Compound & Space group & System & lab value & Functional & Remark & Result \\
\hline
rutile PdF₂ & P4₂/mnm, no. 136 & - & volume = 13.64 Å³/atom (diffraction) & DFT (PBE) & - & volume 14.1 Å³/atom \\
ZrHf₂S₄Se₂ & P3m1, no. 156 & biaxially strained by +0.5% in the (0001) plane & - & PBE+D3(BJ) & - & volume 22.7 Å³/atom \\
ZrSnSe4 & - & sheet, +2.4% uniaxial strain in its plane, at right angles to a shortest lattice vector & - & r2SCAN meta-GGA & - & work function 6.14 eV \\
Zn₅S₄Te & I4̄m2, no. 119 & - & - & DFT (PBEsol) & - & formation energy -0.69 eV/atom \\
rock-salt YSb & - & using the YBi cell parameters & - & r2SCAN meta-GGA & - & density of states within about 0.2 eV of the Fermi level 0.102 states/eV per atom \\
GePb₃C₄ & Pmm2, no. 25 & - & - & rev-vdW-DF2 & - & density of states within about 0.2 eV of the Fermi level 0.344 states/eV per atom \\
B2 CuZn & - & - & shear modulus = 36.9 GPa (298 K, Hill average of single-crystal elastic constants, ultrasonic), C11 = 129 GPa (298 K, adiabatic), C12 = 109.7 GPa (298 K, adiabatic), C44 = 82.2 GPa (beta-brass, single crystal, 298 K, ultrasonic pulsing), Poisson's ratio = 0.356 (298 K, adiabatic, Hill average of single-crystal elastic constants, ultrasonic); CuZn (bcc): Young's modulus = 98.067 GPa (polycrystal) & PET-OMat-S (machine-learned potential) & - & shear modulus (Hill average) 33.03 GPa; Young's modulus (Hill average) 90.42 GPa; elastic constant C11 122.7 GPa; elastic constant C12 110.7 GPa; elastic constant C44 83.53 GPa; Poisson's ratio (Hill average) 0.369 \\
La2ScAlO6 & P-6m2 & - & - & DFT (PBEsol) & - & lattice constant a 3.724 Å; lattice constant c 11.73 Å; density 5.256 g/cm³; mean distance to the nearest neighbour 2.043 Å \\
Hf₂Ta₂NbC₅ & R3̄m, no. 166 & biaxially strained by +2% in the (0001) plane & - & rSCAN & - & density of states within about 0.2 eV of the Fermi level 0.238 states/eV per atom \\
MgZnV₂F₁₀ & C2, no. 5 & - & - & WC & - & largest spin moment on one atom 1.473 μB \\
Ga₅AlP₃As₃ & Pmm2, no. 25 & uniaxial [001] strain of +2% & - & HSE06@PBE & - & computed smallest direct gap 2.034 eV \\
ZrS₂ & P2₁/c, no. 14 & - & ZrS2 (P-3m1): band gap = 1.68 eV (n-type) & HSE06@PBE & - & computed band gap 1.54 eV \\
NaBiS₂ & R3̄m, no. 166 & +1.6% equibiaxial strain in (0001), other strain components zero & - & DFT (PBEsol) & without LO-TO splitting & highest zone-center phonon frequency 244 cm-1 \\
layered perovskite K₂MnF₄ & - & uniaxial [110] strain of -1.5% & unstrained K2MnF4 (K2NiF4 type, I4/mmm): ordered moment = 4.54 μB (single crystal, for Mn, 4.2 K, neutron scattering) & PBEsol+U & - & largest spin moment on one atom 4.623 μB \\
Hf₄CN₃ & Pm3̄m, no. 221 & P = 7.5 GPa & - & DFT (PBEsol) & doubtful & shear modulus (Hill average) 200.0 GPa; Young's modulus (Hill average) 493.2 GPa; elastic constant C11 690.4 GPa; Poisson's ratio (Hill average) 0.233; longitudinal speed of sound in a polycrystal 6.385 km/s; transverse speed of sound in a polycrystal 3.767 km/s \\
rutile-type VF₂ & - & - & - & HSE06 hybrid DFT & - & net magnetic moment 1.00 μB/atom \\
Bi₈Se₉ & R3̄m, no. 166 & - & formation enthalpy = -500 kJ/mol (powder, 298 K, EMF of concentration cells) & SevenNet-l3i5+D3(BJ) (machine-learned potential) & - & formation energy -0.36 eV/atom \\
Ti₄CN₃ & Pmmm, no. 47 & - & - & r2SCAN meta-GGA & - & volume 9.6 Å³/atom \\
D0a TaNi₃ & - & uniaxial [010] strain of -3.6% & unstrained TaNi3 (Pmmn): volume = 12.34 Å³/atom (diffraction) & PET-OMat-S (machine-learned potential) & - & volume 12.1 Å³/atom \\
ScV3As5 & P-62m & at 2 GPa & - & DFT (PBEsol) & - & lattice constant a 7.889 Å; lattice constant c 3.695 Å; density 4.773 g/cm³; mean distance to the nearest neighbour 2.361 Å; shortest distance from Sc to its first shell of neighbours 2.646 Å; longest distance from Sc to its first shell of neighbours 2.646 Å \\
Ba₂OFCl & Cmme, no. 67 & - & - & SevenNet-l3i5 (machine-learned potential) & without LO-TO splitting & highest zone-center phonon frequency 431 cm-1 \\
ZrNbN₂ & Fd3̄m, no. 227 & - & - & PET-MAD-S 1.6 (machine-learned potential) & - & formation energy -1.54 eV/atom \\
TiMo & R-3m & - & - & WC & - & density of states within about 0.2 eV of the Fermi level 1.245 states/eV per atom; mean Fermi velocity 4.142 10⁵ m/s; energy relative to the Cmmm structure 263.2 meV/atom \\
NaNbSe2 & P63/mmc & +1.2% biaxial strain in the (0001) plane & - & MACE-MPA-0 (machine-learned potential) & - & energy relative to the unstrained cell 3.487 meV/atom; mean in-plane stress, positive in tension 2.203 GPa \\